Calculated properties

LDA run on NaZnSb, film, in (100) orientation,, about 9 Å thick finished: valence band maximum below the vacuum level = 3.71 eV
GW (G₀W₀@PBEsol) run on Al2O3 [R3m] finished: calculated band gap = 6.64 eV [expt.: Al2O3 (α, R-3c): band gap = 8.7 eV (single crystal)]
MACE-MPA-0+D3(BJ) (machine-learned potential) run on BaSrZrSnO₆ [Pmmm] finished: formation energy from the elements = -2.96 eV/atom
optB86b-vdW run on NaCl-type LuBi (001), 15.3 Å film finished: workfunction = 4.16 eV
r2SCAN run on rutile RuO₂ (001), 15.5 Å film finished: surface energy γ = 2.00 J/m²
r2SCAN run on CsCd₄As₃ (112̄0) [R3̄m], 9.0 Å film finished: E_vac − E_CBM = 3.49 eV
PBE run on WAl₅ (101̄0) [P6₃22], 12.6 Å film finished: workfunction = 4.13 eV
revPBE run on InGaN₂ [Pmc2₁] finished: calculated band gap = 0.67 eV [expt.: In0.5Ga0.5N (alloy, wurtzite, P63mc): band gap = 1.75 eV (film, 295 K, optical absorption)]